mBJ run on β-SnSe (space group Cmcm), (010) plane strained biaxially by +2% finished: calculated band gap = 0.78 eV [experimental value: unstrained SnSe (orthorhombic distorted rock salt): band gap = 0.9 eV (300 K, indirect)]
LDA run on Mo2S3Se (space group P3m1) finished: calculated band gap = 0.62 eV [experimental value: Mo2S3Se (alloy, P63/mmc): optical gap = 1.79 eV (1 layer, photoluminescence)]
GGA-PBE run on La2CoAlO6 (space group P4/mmm), 5 GPa finished: calculated band gap = 0.00 eV
r2SCAN+rVV10 run on Li5Cl4Br (space group I4/mmm) finished: calculated band gap = 6.65 eV
r2SCAN+SOC run on SnSi5C6 (space group P3m1) finished: calculated band gap = 1.24 eV
r²SCAN run on Hf2Ti2CN3 (space group Cm), (001) plane strained biaxially by +0.8% finished: calculated band gap = 0.00 eV
GGA-PBE run on MgZnO2 (space group P3m1), P3m1 order with 38% unlike pairs finished: calculated band gap = 1.61 eV [experimental value: MgZnO2 (alloy, P63mc): band gap = 4.5 eV (film)]
r²SCAN run on CuNi3In2 (space group P-6m2) finished: calculated band gap = 0.00 eV